{"compound": "rhombohedral ordered Si0.5Ge0.1Sn0.4", "space_group": "R3m", "method": "DFT-r2SCAN", "unit-cell edge length a [Å]": 4.193, "c lattice constant [Å]": 51.23, "D_calc [g/cm^3]": 4.394, "average nearest-neighbor distance [Å]": 2.453, "shortest Sn–neighbor distance in the first coordination shell [Å]": 2.580, "maximum first-shell Sn–neighbour separation r_max [Å]": 2.833}
{"compound": "rock-salt tin arsenide", "space_group": "Fm-3m", "method": "DFT-r2SCAN", "unit-cell edge length a [Å]": 5.754, "D_calc [g/cm^3]": 6.750, "average nearest-neighbor distance [Å]": 2.877, "Sn–neighbour distance averaged over the 6 closest atoms [Å]": 2.877, "lab value": "a = 5.681 Å (NaCl type)"}
{"compound": "SrPdF6", "space_group": "R-3m", "method": "DFT-r2SCAN", "unit-cell edge length a [Å]": 7.236, "c lattice constant [Å]": 6.924, "D_calc [g/cm^3]": 4.888, "average nearest-neighbor distance [Å]": 2.009}
{"compound": "TaNbMo6", "space_group": "P4/mmm", "method": "DFT-r2SCAN", "unit-cell edge length a [Å]": 4.500, "c lattice constant [Å]": 6.370, "D_calc [g/cm^3]": 10.93, "average nearest-neighbor distance [Å]": 2.756, "shortest Nb–neighbor distance in the first coordination shell [Å]": 2.755, "maximum first-shell Nb–neighbour separation r_max [Å]": 2.755}
{"compound": "monoclinic Sc2SiGeO7", "space_group": "Cm", "system": "biaxial ε_∥ = -0.75%, (001) plane", "method": "DFT-r2SCAN", "unit-cell edge length a [Å]": 6.478, "b lattice parameter [Å]": 8.534, "c lattice constant [Å]": 4.839, "D_calc [g/cm^3]": 3.845, "average nearest-neighbor distance [Å]": 1.744, "shortest Ge–neighbor distance in the first coordination shell [Å]": 1.735}
{"compound": "CrVO4-type aluminum orthophosphate", "method": "DFT-HSE06", "unit-cell edge length a [Å]": 5.096, "b lattice parameter [Å]": 7.578, "c lattice constant [Å]": 6.019, "D_calc [g/cm^3]": 3.485, "average nearest-neighbor distance [Å]": 1.571, "minimum distance from Al to any other atom [Å]": 1.799, "lab value": "AlPO4 (berlinite, P3121): density = 2.62 g/cm³ (calculated from X-ray cell)"}
{"compound": "Al5AsSb4", "space_group": "R3m", "system": "-1.6% biaxial strain in the (0001) plane", "method": "DFT-r2SCAN", "unit-cell edge length a [Å]": 4.235, "c lattice constant [Å]": 53.14, "D_calc [g/cm^3]": 4.205, "average nearest-neighbor distance [Å]": 2.588, "shortest Al–neighbor distance in the first coordination shell [Å]": 2.467, "maximum first-shell Al–neighbour separation r_max [Å]": 2.671}
{"compound": "tetragonal TiPt6Pd", "space_group": "P4/mmm", "system": "biaxial ε_∥ = -2%, (001) plane", "method": "DFT-r2SCAN", "unit-cell edge length a [Å]": 5.446, "c lattice constant [Å]": 4.003, "D_calc [g/cm^3]": 18.53, "average nearest-neighbor distance [Å]": 2.705, "shortest Ti–neighbor distance in the first coordination shell [Å]": 2.723, "maximum first-shell Ti–neighbour separation r_max [Å]": 2.759}
{"compound": "In2AlPAs2", "space_group": "Cm", "method": "DFT-r2SCAN", "unit-cell edge length a [Å]": 13.78, "b lattice parameter [Å]": 4.165, "c lattice constant [Å]": 5.898, "D_calc [g/cm^3]": 4.741, "average nearest-neighbor distance [Å]": 2.465, "cell angle beta (conventional cell) [°]": 115.2}
{"compound": "α-PbO2-type germanium oxide", "method": "DFT-PBEsol", "unit-cell edge length a [Å]": 4.326, "b lattice parameter [Å]": 5.345, "c lattice constant [Å]": 4.791, "D_calc [g/cm^3]": 6.274, "average nearest-neighbor distance [Å]": 1.876, "lab value": "GeO2 (phase not stated): density = 4.228 g/cm³ (given as specific gravity)"}
{"compound": "monoclinic ordered In0.5Ga0.5P0.5As0.5", "space_group": "Pm", "method": "DFT-r2SCAN", "unit-cell edge length a [Å]": 7.104, "b lattice parameter [Å]": 4.076, "c lattice constant [Å]": 7.108, "D_calc [g/cm^3]": 4.986, "average nearest-neighbor distance [Å]": 2.453, "cell angle beta (conventional cell) [°]": 110.0}
{"compound": "tetragonal ordered Mg0.5Cd0.25Zn0.25Se", "space_group": "P-4m2", "system": "biaxial ε_∥ = -1%, (110) plane", "method": "DFT-r2SCAN", "unit-cell edge length a [Å]": 4.190, "c lattice constant [Å]": 11.76, "D_calc [g/cm^3]": 4.363, "average nearest-neighbor distance [Å]": 2.540, "shortest Cd–neighbor distance in the first coordination shell [Å]": 2.637, "maximum first-shell Cd–neighbour separation r_max [Å]": 2.637}
{"compound": "rhombohedral Si3C", "space_group": "R3m", "system": "external pressure of 10 GPa", "method": "DFT-r2SCAN", "remark": "doubtful: the k-mesh, or the interpolation on it, may be too coarse", "unit-cell edge length a [Å]": 3.242, "c lattice constant [Å]": 17.67, "D_calc [g/cm^3]": 2.981, "relative volume change [%]": -8.864}
{"compound": "tetragonal Ga2AlP2As", "space_group": "I-4m2", "system": "external pressure of 3 GPa", "method": "DFT-r2SCAN", "unit-cell edge length a [Å]": 3.871, "c lattice constant [Å]": 16.36, "D_calc [g/cm^3]": 4.108, "average nearest-neighbor distance [Å]": 2.359, "shortest As–neighbor distance in the first coordination shell [Å]": 2.404, "maximum first-shell As–neighbour separation r_max [Å]": 2.404}
{"compound": "FeSi-type PtAl", "method": "DFT-r2SCAN", "unit-cell edge length a [Å]": 4.878, "D_calc [g/cm^3]": 12.70, "average nearest-neighbor distance [Å]": 2.603, "lab value": "a = 4.864 Å (cubic chiral B20 (FeSi type), 300 K, powder XRD), density = 12.8 g/cm³ (X-ray)"}
{"compound": "trigonal In6N5As", "space_group": "P31m", "method": "DFT-r2SCAN", "unit-cell edge length a [Å]": 6.349, "c lattice constant [Å]": 5.930, "D_calc [g/cm^3]": 6.689, "average nearest-neighbor distance [Å]": 2.199}